Ba2GeO4 (#62), at 6 GPa
functional: PET-OMat-S (machine-learned potential)
volume: 16 Å^3/atom

ZrN (#194), started as wurtzite
functional: revPBE
volume: 14 Å^3/atom
measured: ZrN (Fm-3m): volume = 11.99 Å³/atom (diffraction)

SrCr2O5 (#12)
functional: PBE+U
volume: 12 Å^3/atom

SnSi4C2Ge3 (Cm), +2% biaxial strain in the (001) plane
functional: DFT (r2SCAN)
volume: 18 Å^3/atom

In2NAs (R3m), -0.8% biaxial strain in the (0001) plane
functional: DFT (PBE)
volume: 22 Å^3/atom

Pb2ZrTiO6 (#99)
functional: MACE-MPA-0 (machine-learned potential)
volume: 15 Å^3/atom

Sc4InB2N7 (Cm)
functional: PET-OMat-S (machine-learned potential)
volume: 12 Å^3/atom

SiC (P63/mmc)
functional: DFT (PBEsol)
volume: 8 Å^3/atom
measured: SiC (R3m): volume = 10.33 Å³/atom (diffraction)

δ-WN, +3% biaxial strain in the (0001) plane
functional: DFT (PBE)
volume: 11 Å^3/atom
measured: unstrained WN (P-6m2): volume = 10.23 Å³/atom (diffraction)

IrCo (Pm)
functional: DFT (PBE)
volume: 13 Å^3/atom

Sr2MnFeO6 (#225)
functional: SevenNet-l3i5 (machine-learned potential)
volume: 12 Å^3/atom

Co2PtPd3Ni6 (#25)
functional: DFT (PBE)
volume: 13 Å^3/atom

Cd2ZnS3 (Imm2), at 6 GPa
functional: r2SCAN+D4
volume: 21 Å^3/atom

Mo2TaNbO8 (#35), -1.5% biaxial strain in the (001) plane
functional: DFT-LDA
volume: 11 Å^3/atom

Cu2CdSiSe4 (I-4)
functional: DFT (PBEsol)
volume: 22 Å^3/atom

NiTa2O6 (P42/mnm)
functional: SevenNet-0 (machine-learned potential)
volume: 12 Å^3/atom
measured: volume = 11.33 Å³/atom (diffraction)